DFT results

- Br5Cs2NbS in I4mm, tetragonal, neutral Br vacancy defect (site 1 of 2), 36-atom supercell, referenced to the pure elements: PET-OMat-S (machine-learned potential) formation energy 1.21 eV
- ordered Ga0.375Al0.625As0.875Sb0.125 in Cm, monoclinic, Ga-site Si (site 2 of 3), substituted fraction x = 1/6: r2SCAN+D3(BJ) (remark: doubtful) substitution energy 1.67 eV
- Co2Mg4NiRhSb4 in I222, orthorhombic: r2SCAN density of states within about 0.4 eV of the Fermi level 0.419 states/eV per atom, spin polarisation near the Fermi level -9.94 %, largest spin moment on one atom 1.276 μB, energy of mixing from Mg2RhCoSb2 and Mg2NiCoSb2 in the Ibam structure 4.307 meV/atom
- AsB4P2Sb in Cm, monoclinic, (010) slab, 6.7 Å slab: PBEsol ionization potential 5.38 eV
- Mg2Pd3Zn in P4/mmm, tetragonal: r2SCAN volume 15.1 Å³ per atom
- YZr2Ni9 in P4/mmm, neutral Y vacancy, 48-atom cell, from the pure elements: r2SCAN formation energy 3.68 eV
- ScAgGa in P-6m2: PET-OMAD-S (machine-learned potential) formation energy -0.49 eV per atom
- CdMgTe3Zn in Imm2, orthorhombic, (100) slab, 8.9 Å slab: r2SCAN electron affinity 3.44 eV
- ordered PtS1.5Se0.5, S-site Te (site 1 of 3) in a sheet, dopant: Te, 8.33%: PBEsol (remark: doubtful) electron affinity 4.37 eV
- LaMg8Sb6 in R-3, rhombohedral, (11-20) slab, 8.1 Å slab: WC calculated band gap 0.00 eV
- Cd4SSe3 in Pmm2, Bi substituting for Cd (next to 1 S and 3 Se), 1 in 16: r2SCAN calculated widest gap near the Fermi level 1.347 eV, calculated gap between filled and empty levels 0.000 eV
- GaPtZr in P-62m, hexagonal: r2SCAN volume 17.6 Å³ per atom
- stannite Cu2CdSnSe4 in I-42m, Ru substituting for Sn, 1 in 4: SOGGA (remark: doubtful) net spin moment of the cell 0.220 μB, largest spin moment on one atom 0.082 μB
- AsGe3La2Pd4 in P4mm, tetragonal, neutral La vacancy defect (next to 8 Ge and 8 Pd), 30 atoms per supercell: HSE06 density of states within about 0.4 eV of the Fermi level 0.426 states/eV per atom
- Fe2NiPt in I4/mmm, tetragonal, (100) slab, 5.5 Å slab: EAM (force field) surface energy 2.29 J/m²
- F6MgSn in R-3, rhombohedral, (11-20) slab, 8.0 Å slab: HSE12 electron affinity 3.79 eV
- Ba2CaReO6 in I4/m, (100) surface, 11.8 Å film: PBEsol work function 2.75 eV
- Au2Ba3In7 in R-3m, rhombohedral, Au-site Ga, dopant: Ga, 25%: r2SCAN+D3(BJ)-ATM+SOC density of states within about 0.4 eV of the Fermi level 0.427 states/eV per atom
- CoCu3Y4 in Pmm2, orthorhombic, Co-site Mn, substituted fraction x = 1/4: r2SCAN+rVV10 (remark: doubtful: it includes the strain energy of another functional's geometry) substitution energy -0.28 eV
- Ge2I6Sr, 2D sheet: HSE12s electron affinity 3.51 eV
- filled skutterudite Fe4P12Y, P-site Se, dopant: Se, 8.33%: r2SCAN (remark: doubtful: the average over energy may be far from the value at the Fermi level itself, and can even change the other way) density of states within about 0.4 eV of the Fermi level 0.082 states/eV per atom
- Cu5PdY6 in Cmmm, orthorhombic, (010) slab, 21.8 Å slab: PBEsol density of states within about 0.2 eV of the Fermi level 0.729 states/eV per atom
- t-HfO2, (101) slab, 11.7 Å slab: HSE06 calculated smallest direct gap 6.068 eV [experiment: bulk HfO2 (monoclinic, P21/c): smallest direct gap 5.61 eV (powder, 300 K, diffuse reflectance)]
- CrF5Mn in C2/c, monoclinic: PBEsol calculated widest gap near the Fermi level 0.828 eV, calculated gap between filled and empty levels 0.828 eV